Computed values

We ran LDA on AgAlSSe in R3m and found that its ΔE_f is -0.6 eV per atom.

We ran MACE-MPA-0 (machine-learned potential) on HfNbC₂ in R3̄m and found that its volume per atom is 12 Å3/atom.

We ran WC on HfTiO4 in Pc (on the lattice of HfZrO4) and found that its computed E_gap is 2.7 eV. Experiment gives HfTiO4 (orthorhombic, Pbcn) an optical gap of 3.42 eV (film, as deposited, indirect allowed transition, XPS Hf:Ti 0.48:0.52, optical absorption).

We ran PBE on MnFeNi2 in P4/mmm and found that its net magnetization is 1.5 μ_B/atom.

We ran HSE06@PBE on ordered Cd₀.₂₅Zn₀.₇₅Te in Cm (-1.5% biaxial strain in the (001) plane) and found that its computed minimum direct band gap is 1.902 eV.

When VHI in P6₃/mmc (at 8 GPa) is calculated with PBE, the volumetric change is -14.58 %.

We ran PBE on L12 Fe3Pd in Pm-3m (remark: doubtful) and found that its Fermi-surface average of v_F is 2.975 10⁵ m/s.

We ran r²SCAN on CdS (cadmium(II) sulfide) in P6₃mc (on the lattice of CdSe) and found that its computed E_gap is 1.3 eV. When unstrained CdS (P63mc) is measured, the band gap is 2.4 eV (295 K).

When Nb3Cr2N5 in C2/m (+2.4% biaxial strain in the (100) plane) is calculated with PBE, the net magnetization is 0.5 μ_B/atom.

When Ca2H2ClBr in P4mm is calculated with r2SCAN+D3(BJ), the incompressibility is 40 GPa.

When γ-trisilicon tetranitride in Fd3̄m (-1.6% biaxial strain in the (001) plane) is calculated with HSE06@PBE, the computed E_gap is 4.7 eV. Experimentally, unstrained Si3N4 (Fd-3m) has a band gap of 4.85 eV (powder, soft X-ray emission and absorption).

We ran vdW-DF-cx on cubic niobium(III) nitride and found that its volume per atom is 11 Å3/atom. In experiments on it, the volume is 10.52 Å³/atom (diffraction).

We ran non-SCC DFTB (tight binding) on β-quartz silicon(IV) oxide (+2% uniaxial strain along [0001], other dimensions held) and found that its E(ε) − E(0) is 3.423 meV atom⁻¹ and its uniaxial stress (tension positive) is 4.179 GPa.

We ran SCAN on a freestanding sheet of TlI (thallous iodide) and found that its computed E_gap is 3.0 eV.

We ran r²SCAN on Co₃Ni₂Si₁₀ in C2/m (+2.4% biaxial strain in the (001) plane) and found that its computed E_gap is 0.0 eV.

We ran PET-OMAD-S (machine-learned potential) on LaBiSc₂O₆ in P3m1 and found that its volume per atom is 13 Å3/atom.